DFT results

δ-HfN by DFT (PBE) -> density 13.64 g/cc, mean nearest-neighbour (NN) spacing 2.271 Å, lattice parameter a 4.543 Å, mean distance between the hafnium site and the 6 closest atoms 2.271 Å; vs observed: density = 13.84 g/cm³ (fcc, theoretical density), a = 4.525 Å
monoclinic Cs2BiPO4 in C2 by DFT (PBE) -> density 4.947 g/cc, mean nearest-neighbour (NN) spacing 2.154 Å, lattice parameter a 8.059 Å, lattice parameter c 5.619 Å, lattice parameter β (conventional cell) 121.0 °, mean distance between the phosphorus site and the 4 closest atoms 1.863 Å
cubic Li3Zn in Fm-3m by DFT-LDA -> density 2.412 g/cc, mean nearest-neighbour (NN) spacing 2.681 Å, lattice parameter a 6.192 Å, mean distance between the zinc site and the 8 closest atoms 2.681 Å
cubic AlF3 in Pm-3m, -2% equibiaxial strain in (001) by r2SCAN meta-GGA -> density 3.115 g/cc, mean nearest-neighbour (NN) spacing 1.772 Å, shortest center-to-vertex distance in the F coordination polyhedron 1.760 Å, longest center-to-vertex distance in the F coordination polyhedron 1.806 Å, strain along the (001) plane normal 0.546 %; vs observed: unstrained AlF3 (trigonal, R-3c): density = 3.1 g/cm³
trigonal ordered Sn1.25Ge0.75Pb in P3m1 by DFT (PBEsol) -> density 6.792 g/cc, mean nearest-neighbour (NN) spacing 2.763 Å, lattice parameter a 4.531 Å, lattice parameter c 22.55 Å, mean distance between the lead site and the 4 closest atoms 2.833 Å
trigonal ordered Mg2Ge0.5Sn0.5O4 in P3m1 by DFT (PBEsol) -> density 4.281 g/cc, mean nearest-neighbour (NN) spacing 1.908 Å, lattice parameter a 6.044 Å, lattice parameter c 5.108 Å, mean distance between the tin site and the 4 closest atoms 1.963 Å
cubic YPt3B in Pm-3m by r2SCAN meta-GGA -> density 14.16 g/cc, mean nearest-neighbour (NN) spacing 2.336 Å, lattice parameter a 4.314 Å, mean distance between the platinum site and the 2 closest atoms 2.157 Å
orthorhombic Cd3PBi in Cmme by DFT (PBEsol) -> density 7.428 g/cc, mean nearest-neighbour (NN) spacing 2.696 Å, lattice parameter a 7.681 Å, b-axis length 10.60 Å, lattice parameter c 6.338 Å, mean distance between the bismuth site and the 6 closest atoms 3.102 Å
monoclinic ZrCrO5 in Pm by DFT (PBEsol) -> density 4.348 g/cc, mean nearest-neighbour (NN) spacing 1.795 Å, lattice parameter a 3.902 Å, b-axis length 3.567 Å, lattice parameter c 6.170 Å, lattice parameter β (conventional cell) 96.91 °
tetragonal SrTiO3 in P4mm by DFT (PBEsol) -> density 5.147 g/cc, mean nearest-neighbour (NN) spacing 2.078 Å, lattice parameter a 3.894 Å, lattice parameter c 3.905 Å, min. NN distance for Ti 1.890 Å; vs observed: SrTiO3 (Pm-3m): density = 5.13 g/cm³ (synthetic)
anti-Ruddlesden-Popper Sr4Sb2O in I4/mmm by DFT (PBE) -> density 4.646 g/cc, mean nearest-neighbour (NN) spacing 2.872 Å, lattice parameter a 5.007 Å, lattice parameter c 17.39 Å, mean distance between the antimony site and the 9 closest atoms 3.506 Å
trigonal Ga3P2Sb in P3m1 by r2SCAN meta-GGA -> density 4.740 g/cc, mean nearest-neighbour (NN) spacing 2.401 Å, lattice parameter a 4.012 Å, lattice parameter c 9.871 Å, mean distance between the gallium site and the 4 closest atoms 2.464 Å
cubic Sr2MgWO6 by r2SCAN meta-GGA -> density 6.406 g/cc, mean nearest-neighbour (NN) spacing 2.109 Å, lattice parameter a 7.921 Å, mean distance between the strontium site and the 12 closest atoms 2.801 Å
Sc7AlN8 in R-3m by DFT (PBE) -> density 4.223 g/cc, mean nearest-neighbour (NN) spacing 2.228 Å, lattice parameter a 3.162 Å, lattice parameter c 61.80 Å, mean distance between the aluminum site and the 6 closest atoms 2.147 Å
trigonal NiIn2 in P-3m1 by DFT (PBEsol) -> density 8.478 g/cc, mean nearest-neighbour (NN) spacing 2.626 Å, lattice parameter a 3.191 Å, lattice parameter c 6.405 Å, mean distance between the indium site and the 3 closest atoms 2.626 Å
cubic RbPbBr3 in Pm-3m by DFT (PBE) -> density 4.145 g/cc, mean nearest-neighbour (NN) spacing 3.235 Å, lattice parameter a 5.975 Å, mean distance between the lead site and the 6 closest atoms 2.987 Å